C3H9ClSi (P21/m); rVV10; average volume per atom 11 Å3/atom; vs experiment: volume = 11.72 Å³/atom (157 K, diffraction)
FeCo3Pd (P-1); DFT (PBEsol); average volume per atom 12 Å3/atom